DFT results

DFT-PBEsol predicts that ordered KLiSe<sub>0.5</sub>Te<sub>0.5</sub> [P4mm, no. 99] has a low-frequency dielectric constant of 9.
DFT-r2SCAN gives ZnWO<sub>4</sub> [I4<sub>1</sub>/a, no. 88] a low-frequency dielectric constant of 20. When ZnWO4 (P2/c) is measured, the static permittivity is 15 (microwave permittivity).
DFT (LDA) predicts that LiCuSc<sub>2</sub>Te<sub>4</sub> [I-42m, no. 121] (remark: doubtful) has a low-frequency dielectric constant of 10.
DFT-PBEsol gives TiSnS4 [P2221] a low-frequency dielectric constant of 12.
DFT-PBEsol gives BaTa2O6 [P-31m] (+1.5% biaxial strain in the (11-20) plane) a low-frequency dielectric constant of 17. Experiment gives BaTa2O6 (phase not stated) a static permittivity of 22 (film).
DFT-PBEsol predicts that MgCd2Zn2S5 [Imm2] has a low-frequency dielectric constant of 9.
DFT-PBEsol gives Rb2KTcO4 [I-4] (at 7.5 GPa) (remark: doubtful) a low-frequency dielectric constant of 7.
DFT-r2SCAN gives CsRb5Au2Br4 [C2/m] (-1% biaxial strain in the (001) plane) a low-frequency dielectric constant of 5.
DFT-r2SCAN predicts that Rb2HgGeSe4 [I-42m] has a low-frequency dielectric constant of 10.
DFT-PBEsol predicts that CdAlGaSe<sub>3</sub>Te [P1, no. 1] has a low-frequency dielectric constant of 11.
DFT-r2SCAN gives Zr2Rh2AsP [P-4m2] a low-frequency dielectric constant of 21.
DFT-PBEsol gives ScPO<sub>4</sub> [Cmmm, no. 65] (remark: doubtful) a low-frequency dielectric constant of 27.
DFT-PBEsol gives Na<sub>2</sub>ZnSiTe<sub>4</sub> [I-4, no. 82] a low-frequency dielectric constant of 11.
DFT-PBEsol gives Ca2V2O7 [P-1] (+1.5% uniaxial strain along [010]) a low-frequency dielectric constant of 15.
DFT-PBEsol gives ordered Rb<sub>1.5</sub>K<sub>0.5</sub>O [P-4m2, no. 115] a low-frequency dielectric constant of 10.
DFT-r2SCAN predicts that Ba<sub>2</sub>LuO<sub>3</sub>F [P4/nmm, no. 129] has a low-frequency dielectric constant of 27.